Simulation summary

In experiments on Cd0.25Zn0.75S (alloy, P63mc), the band gap is 3.2 eV (film, optical absorption). We ran GW (G0W0@r2SCAN) on ordered Cd0.25Zn0.75S (space group P-4m2) and found that its calculated direct band gap is 3.054 eV.
When Ga5InAs6 (space group P3m1) is calculated with HSE06, the calculated direct band gap is 0.851 eV.
When PdKRbBr4 (space group Pmmm) (at p = 6 GPa) is calculated with r2SCAN (remark: without LO-TO splitting), the highest Γ-point phonon frequency is 264 cm^-1.
When AgLuBaSe3 (space group Cmcm) is calculated with HSE06, the E_f is -1.7 eV per atom.
When MgZnAl (space group I4mm) is calculated with SCAN, the E_f is 0.0 eV per atom.
When ordered Zn0.5Hg0.5PbS2 (space group P-42m) is calculated with r2SCAN, the lowest optical phonon frequency at Γ (imaginary shown as negative) is 29.33 cm^-1.
When V4TaCN4 (space group P3m1) is calculated with r2SCAN, the calculated VBM–CBM gap is 0.0 eV.
We ran HSE06 on ordered HgSn0.5Ge0.5As2 (space group I-42m) and found that its calculated VBM–CBM gap is 0.0 eV.
We ran SevenNet-l3i5 (machine-learned potential) on GaMg2Si (space group Amm2) (-0.75% strain applied along the [100] axis) (remark: without LO-TO splitting) and found that its highest Γ-point phonon frequency is 288 cm^-1.
We ran MACE-MPA-0 (machine-learned potential) on PtCdAg2 (space group P4mm) and found that its lowest optical phonon frequency at Γ (imaginary shown as negative) is 64.06 cm^-1.
When Co2FeAl (space group Fm-3m) (-0.75% uniaxial strain along [111]) is calculated with EAM (force field) (remark: without LO-TO splitting), the highest Γ-point phonon frequency is 347 cm^-1.
We ran HSE06 on Mg2SrAs2 (space group I4/mmm) and found that its E_f is -1.0 eV per atom.
When CdNaRbTe2 (space group I-4m2) is calculated with PBEsol, the lowest optical phonon frequency at Γ (imaginary shown as negative) is 45.45 cm^-1.
When ordered Na3InAs1.5P0.5 (space group Cm) is calculated with r2SCAN, the E_f is -0.5 eV per atom.
We ran LDA on Sr2BaO3 (space group Immm) and found that its calculated direct band gap is 2.363 eV.
When ordered TiNbSe0.25S0.75 (space group I4mm) is calculated with rVV10, the D(E) averaged from about 0.4 eV below to about 0.4 eV above EF is 0.663 states/eV per atom, the modulus of rigidity (Hill average) is 46.69 GPa, the Hill-averaged Young's modulus is 115.4 GPa, the highest Γ-point phonon frequency of the simulation cell is 328.9 cm^-1, the enthalpy of mixing ΔH_mix from the P4/nmm end members TiNbSe and TiNbS is 2.800 meV/atom and the Hill-averaged Poisson ratio is 0.236.